When SrMg2N2 [P-3m1] (ε_biax = +2% in the (0001) plane, all other strains zero) is calculated with AM05, the theoretical band gap is 1.60 eV.
When Sc2InN3 [P-3m1] (uniaxially strained by +1% along [0001]) is calculated with GGA-PBEsol, the lowest zone-centre optic mode frequency (negative when imaginary) is 115.5 cm^-1, the directionally averaged lattice thermal conductivity κL at 300 K is 11.87 W m-1 K-1, the κL (⊥ c, 300 K) is 13.14 W m-1 K-1, the c-axis lattice thermal conductivity at 300 K is 9.332 W m-1 K-1 and the direction-averaged lattice contribution to the thermal conductivity at 300 K with every element isotopically pure is 11.88 W m-1 K-1.
When half-Heusler TiPtGe [F-43m] (+2% [111] uniaxial strain, lateral dimensions fixed) is calculated with r²SCAN, the theoretical direct gap Eg,dir is 1.891 eV.
When Rb2YbCl4 [I4/mmm] is calculated with PET-OMat-S (machine-learned potential), the bulk modulus B is 19 GPa.
When SnSi3 [P-3m1] is calculated with GFN1-xTB (tight binding) (remark: without LO-TO splitting), the highest Γ-point phonon frequency is 458 cm^-1.
We ran SCAN on BiTe [Fm-3m] and found that its V/N is 33.2 Å³/atom. As measured, BiTe (Fm-3m) has a volume of 33.85 Å³/atom (diffraction).
When WNi2Cu [P4/mmm] is calculated with MACE-MPA-0 (machine-learned potential), the V/N is 12.6 Å³/atom.
We ran r²SCAN on Li4OCl2 [I4/mmm] and found that its CBM effective mass is 0.54 m_0.
When BeO [P63/m] is calculated with HSE06+BSE, the Eb (lowest direct exciton) is 0.817 eV, the lowest bright exciton energy is 7.427 eV and the refractive index at 589 nm including excitonic effects is 1.692. In the lab, BeO (bromellite (wurtzite type), P63mc) shows a refractive index of 1.719 (at 589 nm). In the lab, BeO (wurtzite, P63mc) shows an exciton binding energy of 175 meV.
When H4PbNCl3 [R3] (under an applied pressure of 8 GPa) is calculated with r²SCAN (remark: without LO-TO splitting), the highest Γ-point phonon frequency is 3455 cm^-1.
When BaSrTe2 [R-3m] (uniaxially strained by +3% along [11-20]) is calculated with r2SCAN+D3(BJ)-ATM, the theoretical direct gap Eg,dir is 2.462 eV.
We ran GGA-PBEsol on Li3NbO4 [Imm2] and found that its V/N is 18.8 Å³/atom. Experimentally, Li3NbO4 (C2/m) has a volume of 9.48 Å³/atom (300 K, diffraction).
When Cd4GeS5 [I4/mmm] (constrained to the Cd4SnS5 lattice) is calculated with r²SCAN, the lowest zone-centre optic mode frequency (negative when imaginary) is -170.5 cm^-1.
We ran PET-OMAD-S (machine-learned potential) on Cs2LiAlCl6 [Fm-3m] and found that its bulk modulus B is 24 GPa.
When NaAlSe2 [I4/mcm] is calculated with GGA-PBEsol, the direction-averaged optical dielectric constant is 5.891, the long-wavelength refractive index n∞ averaged over polarisation directions is 2.427 and the signed birefringence (nε − nω) is 0.216.
When Ba4La2AlInO2 [I4/mmm] is calculated with MACE-MPA-0 (machine-learned potential), the lowest zone-centre optic mode frequency (negative when imaginary) is -94.14 cm^-1.
We ran r²SCAN on SnGe5Se5Te [P3m1] and found that its lowest zone-centre optic mode frequency (negative when imaginary) is 28.87 cm^-1.
We ran GGA-PBEsol on Sn2Zn2S3Se [P3m1] and found that its V/N is 25.9 Å³/atom.
When Cu2ZnGeTe4 [I-42m] is calculated with r²SCAN, the lowest zone-centre optic mode frequency (negative when imaginary) is 55.31 cm^-1, the directionally averaged lattice thermal conductivity κL at 300 K is 10.14 W m-1 K-1, the κL (⊥ c, 300 K) is 10.67 W m-1 K-1, the c-axis lattice thermal conductivity at 300 K is 9.067 W m-1 K-1 and the direction-averaged lattice contribution to the thermal conductivity at 300 K with every element isotopically pure is 10.41 W m-1 K-1. In the lab, Cu2ZnGeTe4 (I-42m) shows a thermal conductivity of 3.8 W/(m K) (295 K, less the electrons' part, room-temperature lattice conductivity).
We ran HSE on SrHfAu2 [P4/mmm] and found that its E_form is -0.50 eV per atom.
When Ge2ZrTiO8 [Cmm2] is calculated with HSE, the theoretical direct gap Eg,dir is 3.621 eV.
When Ga4AsP2Sb [I-4] is calculated with HSE, the mass per unit volume is 4.867 g/cm3, the ⟨dNN⟩ is 2.419 Å, the cell length a is 5.690 Å, the lattice constant c is 11.33 Å, the average distance from P to its 4 nearest neighbors is 2.385 Å and the average distance from As to its 4 nearest neighbors is 2.481 Å.
When CaLi2InS4 [I-42m] is calculated with HSEsol, the V/N is 20.1 Å³/atom.
When hcp Ti is calculated with r²SCAN, the density of states within about 0.2 eV of the Fermi energy is 0.932 states/eV per atom, the avg. Fermi velocity vF is 3.113 10⁵ m/s, the intraband plasma frequency ωp (isotropic average) is 3.902 eV, the basal-plane Drude plasma energy ħω_p is 3.846 eV, the free-carrier plasma energy in the c direction is 4.011 eV and the orientation-averaged ρλ product is 12.11 10⁻¹⁶ Ω m². As measured, it has a plasma energy of 2.52 eV (Drude fit by eye to infrared optical constants).